Computed values

DFT (r2SCAN) predicts that Ti₂Sn in P6₃/mmc, hexagonal (+3% biaxial strain in (0001), no Poisson relaxation) has a calculated electronic band gap of 0.00 eV.

r2SCAN0+SOC predicts that Na₂AuPO₄ in I-42m, tetragonal has a calculated electronic band gap of 2.80 eV.

DFT (r2SCAN) gives Sr₂CuInO₃S in P4/nmm, tetragonal (+1.6% equibiaxial strain in (001)) a minimum optical phonon frequency ω_min at the Γ point (imaginary modes negative) of -60.56 cm⁻¹.

HSE12+SOC gives La₂RhZnC in P4/mmm, tetragonal an atomic volume of 22.2 Å³/atom.

DFT (r2SCAN) gives ScAlPAs in R3m, rhombohedral an E_form of -0.88 eV per atom.

DFT-LDA gives HfTi2Zn in P4/mmm a DOS near EF (about ±0.2 eV) of 0.954 states/eV per atom.

DFT (PBEsol) gives KHI₂ in I4/mcm, tetragonal an atomic volume of 33.6 Å³/atom.

HISS gives eta-AuSn4 in Ccce an atomic volume of 25.0 Å³/atom. In the lab, AuSn4 (Aea2) shows a volume of 24.84 Å³/atom (diffraction).

DFT (PBEsol) gives Sr₄CaTe₅ in I4/mmm, tetragonal a θD from elastic constants of 216.4 K.

hybrid DFT (HSE06) gives MgCd₄O₅ in I-4, tetragonal (under uniaxial strain of -2.25% in the [001] direction) an atomic volume of 15.2 Å³/atom.

revTPSS predicts that CuPt-type Ga₂AsSb has a DOS near EF (about ±0.2 eV) of 0.024 states/eV per atom.

DFT (r2SCAN) gives Ti₂ZrVGe₂ in P-4m2, tetragonal (-1.5% equibiaxial strain in (001)) a cell length a of 3.667 angstrom, a unit-cell parameter c of 7.330 angstrom, a density ρ of 6.456 g/cm^3, a nearest-neighbor distance averaged over all atoms of 2.610 angstrom, a min. Ge–1NN distance of 2.618 angstrom and a distance from Ge to its farthest first-shell neighbor of 2.744 angstrom.

rev-vdW-DF2 gives Zr₆HfAl in P-6m2, hexagonal an E_form of -0.12 eV per atom.

HSE12 gives MnRh₂Ga in Fm-3m, cubic an atomic volume of 13.9 Å³/atom.

DFT (r2SCAN) gives LiAlTe2O8 in C2/m (remark: doubtful) a hole effective mass mh* harmonically averaged over directions of 1.826 m_e.

r2SCAN+D3(BJ) predicts that KSc₂NbO₆ in R3, rhombohedral (remark: doubtful) has a hole effective mass mh* harmonically averaged over directions of 2.001 m_e.

MACE-MPA-0 (machine-learned potential) predicts that Pd₄PtAg₄ in I4/mmm, tetragonal has an E_form of -0.03 eV per atom.

MACE-MPA-0 (machine-learned potential) predicts that Ta₂Nb₃CN₄ in P3m1, trigonal has a minimum optical phonon frequency ω_min at the Γ point (imaginary modes negative) of 67.93 cm⁻¹.

HISS gives Mg6Ga3Si2Ge in C2 (-1.6% biaxial strain in the (001) plane) a DOS near EF (about ±0.4 eV) of 0.150 states/eV per atom, an E_strain of 4.848 meV/atom and a half-trace of the in-plane stress tensor (compression negative) of -2.564 GPa.

PET-OMat-S (machine-learned potential) gives MnP-type WP in Pnma, orthorhombic (+1% equibiaxial strain in (010)) a minimum optical phonon frequency ω_min at the Γ point (imaginary modes negative) of 105.1 cm⁻¹.

AM05 predicts that Na4H2O2BrCl in Pm (remark: doubtful) has a hole effective mass mh* harmonically averaged over directions of 1.202 m_e.

PET-OMat-S (machine-learned potential) predicts that Ti₄SiC₂As in P-6m2, hexagonal has an atomic volume of 13.2 Å³/atom.

HSE06+BSE gives Li₅YO₄ in C2/m, monoclinic a binding energy of the lowest Q = 0 exciton of 0.831 eV.

r2SCAN+rVV10 gives Zr₃S₄Te₂ in P-3m1, trigonal (under an applied pressure of 3 GPa) an atomic volume of 23.6 Å³/atom.

hybrid DFT (HSE06) predicts that Na₂Sn₂O₅ in C2/m, monoclinic has a calculated smallest valence-to-conduction band gap at the same k-point of 2.826 eV.

DFT (PBEsol) gives BaPt₄Mg in F-43m, cubic an atomic volume of 18.9 Å³/atom.

DFT (PBEsol) predicts that Ti₃Zn in P6₃/mmc, hexagonal has an E_form of -0.10 eV per atom.

DFT (PBEsol) predicts that Nb₃Mo₂WRu₃Ni₃ in P-1, triclinic has a DOS near EF (about ±0.4 eV) of 0.777 states/eV per atom, a Voigt–Reuss–Hill shear modulus of 100.5 GPa, an E_Hill of 267.1 GPa, a frequency of the highest optical mode at Γ in the computed cell of 260.8 cm⁻¹, an energy relative to the composition-weighted average of NbMoRuNi and NbWRuNi in their Pmmm forms of -0.913 meV/atom and a ν_VRH of 0.329.

hybrid DFT (HSE06) gives TiCrMo in Imma, orthorhombic a bulk elastic modulus of 219 GPa.

BEEF-vdW predicts that CdHg₃O₄ in Pm, monoclinic (+2% biaxial strain in (010), no Poisson relaxation) has a calculated smallest valence-to-conduction band gap at the same k-point of 0.985 eV.

PET-MAD-S 1.6 (machine-learned potential) gives Pb₂CGe in P6₃mc, hexagonal (remark: without LO-TO splitting) an ω_max(Γ) of 449 cm⁻¹.

DFT (r2SCAN) predicts that LaYInCd in F-43m, cubic (remark: without LO-TO splitting) has an ω_max(Γ) of 127 cm⁻¹.